Eliashberg theory (on r2SCAN's linear response, with PBEsol's spin-orbit correction) predicts that dihafnium nitride (Hf<sub>2</sub>N) (Pnnm) has a Sommerfeld coefficient γ (r2SCAN, SOC-corrected where applicable) of 3.68 mJ/(mol K²), an anisotropic Eliashberg T<sub>c</sub> (r2SCAN, with any spin-orbit correction) of 0.5 K, an electron-phonon coupling strength of 0.40, an isotropic Migdal–Eliashberg critical temperature of 0.4 K, a defect-free London length λ<sub>L</sub> calculated with r2SCAN, including the spin-orbit correction if any of 60 nm and a ξ<sub>0</sub> (clean limit, r2SCAN + any SOC correction) of 1329 nm.
HSE06 predicts that Ge2 O7 Sr2 Zn1 (P-42<sub>1</sub>m) has a volume per atom of 14.9 Å^3/atom. Measurements on Ge2 O7 Sr2 Zn1 (P-421m) find a volume of 14.75 Å³/atom (diffraction).
r2SCANh predicts that alpha-zirconium tungstate has a net magnetic moment μ of 0.00 Bohr magnetons per atom.
G0W0@r2SCAN gives Br4 Na1 Nd1 (P-1) (gap: G0W0) (remark: 4f levels left out) a calculated minimum direct G0W0 band gap without excitonic effects of 6.17 eV.
HSE06 predicts that lanthanum dititanate (La<sub>2</sub>Ti<sub>2</sub>O<sub>7</sub>) (Cmc2<sub>1</sub>) has a calculated smallest valence-to-conduction band separation at the same k-point of 4.61 eV and a calculated fundamental gap including spin–orbit effects of 4.44 eV. Experiment gives La2Ti2O7 (P21) an optical gap of 4.0 eV. Experiment gives La2Ti2O7 (monoclinic perovskite, P21) a band gap of 3.8 eV.
r2SCAN gives Ge1 S4 Si1 (I-4) a lattice thermal conductivity along the a axis at 300 K from the Boltzmann transport equation with r2SCAN of 8.42 W/mK, a lattice thermal conductivity along the b axis at 300 K (BTE, r2SCAN) of 8.42 W/mK, a c-axis κ<sub>lat</sub> at 300 K from first-principles Boltzmann transport (r²SCAN) of 11.35 W/mK, a phonon mean free path at 50% cumulative lattice thermal conductivity at 300 K (BTE, r2SCAN) of 50.9 nm, a mean κ<sub>lat</sub> at 300 K with no phonon–isotope scattering (r2SCAN phonon BTE) of 9.61 W/mK and a four-phonon (4ph) share of scattering among the phonons responsible for heat transport at 300 K from the Peierls–Boltzmann equation in r2SCAN of 10.0 %.
r2SCAN predicts that Hg1 S1 Se1 Zn1 (R3m) has a lattice thermal conductivity along the a axis at 300 K from the Boltzmann transport equation with r2SCAN of 2.34 W/mK, a lattice thermal conductivity along the b axis at 300 K (BTE, r2SCAN) of 2.34 W/mK, a c-axis κ<sub>lat</sub> at 300 K from first-principles Boltzmann transport (r²SCAN) of 1.23 W/mK, a phonon mean free path at 50% cumulative lattice thermal conductivity at 300 K (BTE, r2SCAN) of 14.4 nm, a mean κ<sub>lat</sub> at 300 K with no phonon–isotope scattering (r2SCAN phonon BTE) of 2.00 W/mK and a four-phonon (4ph) share of scattering among the phonons responsible for heat transport at 300 K from the Peierls–Boltzmann equation in r2SCAN of 35.0 %.
G0W0@r2SCAN, with spin-orbit coupling where it matters, at 300 K predicts that zinc-blende GaAs (F-43m) has a G0W0 hole density-of-states effective mass of 0.61 m_e.
r2SCAN+rVV10, for the best-conducting or the mean polarisation predicts that Bi2 In1 Te4 (R-3m) (remark: above a zero of ε1 at 0.44 eV that is too damped to count) has a lowest plasmon energy for the most conductive or the average polarisation of 15.73 eV.
r2SCAN predicts that Ba2 Hf1 O4 (I4/mmm) has a lattice thermal conductivity along the most conductive direction at 300 K (BTE, r2SCAN) of 5.01 W/mK.
r2SCAN gives the Mn2 Rh1(151) surface (Cmcm) a surface energy γ of 2.04 J/m².
r2SCAN gives lanthanum monogermanide (LaGe) (Cmcm) a G of 36 GPa and a modulus of elasticity of 91 GPa.
r2SCAN+rVV10 predicts that the C5 Ca4 Co1 Ni2(201) surface (C2/m) has a surface energy γ of 1.23 J/m².
HSE06 gives Ge1 O8 Zr3 (I-42m) a calculated smallest valence-to-conduction band separation at the same k-point of 5.97 eV, a volumetric mass density of 6.03 g cm⁻³ and a decomposition energy (negative if stable) of 6 meV atom⁻¹.
G0W0@r2SCAN gives Ba3MgTa2O9 (P-3m1) (start: r²SCAN) a minimum direct gap from r²SCAN-based G₀W₀ of 5.66 eV and an E<sub>g</sub>,dir − E<sub>g</sub> (G0W0 on r2SCAN) of 0.24 eV.
r2SCAN+rVV10 predicts that B1 Cl1 F4 Pb1 (Pmn2<sub>1</sub>) has a net magnetic moment μ of 0.00 Bohr magnetons per atom.
Boltzmann equation in the hybrid HSE06 gives Ca3Al2O6 (I4/mmm) a relative weight of the Wigner coherence term in κ<sub>lat</sub> at 300 K (BTE with the HSE06 hybrid functional) of 12.08 %, an anisotropy factor κ<sub>lat</sub>(max)/κ<sub>lat</sub>(min) at T = 300 K from the BTE with the HSE06 hybrid functional of 1.84, a HSE06-BTE phonon thermal conductivity at 300 K, minimised over all directions of 4.37 W/mK, a mean fractional phonon linewidth ⟨Γ/ω⟩ at T = 300 K from HSE06 of 2.9 % and an average lattice thermal conductivity at 300 K (HSE06) of 6.82 W/mK.
r2SCAN+U predicts that Cd1 Cu1 F7 Ra1 (P2<sub>1</sub>/c) has a bulk modulus K of 60 GPa.
r2SCAN, from the optical spectrum gives Hf3 N4 Ti1 (R-3m) an ω<sub>p</sub>,intra of 7.06 eV.
HSE06 predicts that Bi2 S5 Sr2 (P-3m1) has a calculated bandgap of 1.79 eV.
Boltzmann equation in r2SCAN predicts that Au2 Ge1 O3 (Cmc2<sub>1</sub>) (remark: without scattering by electrons) has a lattice thermal conductivity anisotropy ratio κ<sub>max</sub>/κ<sub>min</sub> at 300 K (BTE, r2SCAN) of 1.57, a r2SCAN phonon thermal conductivity κ<sub>ph</sub> in the direction of poorest heat conduction at 300 K of 3.05 W/mK and a Tr(κ<sub>L</sub>)/3 at 300 K from DFT (r2SCAN) and the Boltzmann transport equation of 4.18 W/mK.
AMSET without the carriers' screening of phonons (r2SCAN's bands fitted to HSE06's, with spin-orbit coupling) gives Ga2 P1 Sb1 (I-42d) a POP share of the total hole scattering rate at 600 K (pure crystal) of 84 %, a best-to-worst-axis S²σ ratio at 600 K from AMSET, at the hole concentration that maximises the best-axis S²σ of 1.0, an AMSET best-axis power factor S²σ at optimal hole doping at 600 K of 40.6 μW/(cm K²), an electrical conductivity σ computed with AMSET for 10¹⁹ cm⁻³ hole doping at 600 K of 142 S/cm and a μ<sub>p</sub> from AMSET at 600 K and 10¹⁹ holes/cm³ of 89 cm²/Vs.
PBEsol+DMFT at 600 K with no U on the anions gives Fe7 O16 Si4 (P2<sub>1</sub>/c) (remark: with a gap that is probably too wide) an optical absorption edge of the insulator at α = 5 μm⁻¹ from dynamical mean-field theory of 4.6 eV, an α<sub>DMFT</sub>(λ = 633 nm) of 0.0 per μm, a reflectance at a wavelength of 633 nm from dynamical mean-field theory of 9 %, an energy gap of the paramagnetic state in the DFT+DMFT calculation of optical properties of 2.5 eV and a fraction of incident solar energy absorbed by the 200 nm insulating layer in DMFT of 0.00 %.
linear response in r2SCAN predicts that N4 Sc3 Zr1 (Cmmm) has an electron-phonon coupling strength of 0.28.